DFT results

Crystal, Symmetry, Case, Theory, Calculated band gap [eV], experimental value
Co2Ge2Si, #164, -, DFT-HSE06, 0.00, -
beta-PtO2, Pnnm, -1.5% uniaxial strain along [001], DFT-HSE06, 1.89, "PtO2 (P-3m1): band gap 1.8 eV (nanostructure, quoted from Jin et al.)"
RuRhGa2, P4/mmm, on the lattice of RuRhAl2, DFT-HSE06, 0.00, -
YHfGe, #129, -, r²SCAN+SOC, 0.00, -
wurtzite CdSe, #186, -, MS-B86bl, 0.90, band gap 1.7 eV (300 K)
GaSe, #12, -, HSE06+D3(BJ), 1.51, "GaSe (layered): band gap 2.05 eV (300 K, direct)"
MgZnHgO3, #10, +2% uniaxial strain along [001], rev-vdW-DF2, 0.95, -
TaHf2AlB8, #191, on the lattice of TaNb2AlB8, DFT-PBEsol, 0.00, -